Calculated properties

Calculations on zincblende HgSe (F-43m) with DFT (PBE) yield a B0 of 42 GPa. When HgSe (F-43m) is measured, the bulk modulus is 50 GPa.
Calculations on ZrSn3S8 (R-3m) with SevenNet-0+D3(BJ) (machine-learned potential) yield a B0 of 38 GPa.
With PET-MAD-S 1.6 (machine-learned potential), we obtain for cubic Mg8SiGe3 (Pm-3m) a B0 of 56 GPa.
With MACE-MPA-0 (machine-learned potential), we obtain for tetragonal Te3MoO12 (P4/mmm) a B0 of 152 GPa.
Calculations on ZrPI (P3m1) with r²SCAN+rVV10 yield a B0 of 30 GPa.
With rev-vdW-DF2, we obtain for tetragonal Fe2AsI (P4mm) a B0 of 44 GPa.
Calculations on tetragonal TiNbO4 (P-42_1m) with SevenNet-l3i5 (machine-learned potential) yield a B0 of 201 GPa.
Calculations on orthorhombic Zn4Se2STe (Pmm2) with Stillinger-Weber (force field) yield a B0 of 83 GPa.
With DFT (PBEsol), we obtain for Cs4IBr3 (Pm-3m) a B0 of 12 GPa.
With SevenNet-l3i5 (machine-learned potential), we obtain for monoclinic Ge5SSeTe3 (Cm) a B0 of 27 GPa.
With PET-OMAD-S (machine-learned potential), we obtain for orthorhombic PtPdSi2 (Pmc2_1) a B0 of 171 GPa.
With MACE-MPA-0 (machine-learned potential), we obtain for Ti12Al3InN4 (Im-3m) a B0 of 143 GPa.
With GFN1-xTB (tight binding), we obtain for rhombohedral Sn5Ge3Si2 (R3m) a B0 of 53 GPa.
Calculations on InSbSe3 (R3m) with PET-OMAD-S+D3(BJ) (machine-learned potential) yield a B0 of 49 GPa.
Calculations on monoclinic MgSiO3 (C2/m) with DFT (PBE) yield a B0 of 116 GPa. Experiment gives MgSiO3 (orthorhombic perovskite, Pnma) a bulk modulus of 259.5 GPa (powder, 300 K, third-order Birch-Murnaghan equation of state).
Calculations on monoclinic W5Ge2Si8 (C2/m) with SevenNet-0 (machine-learned potential) yield a B0 of 200 GPa.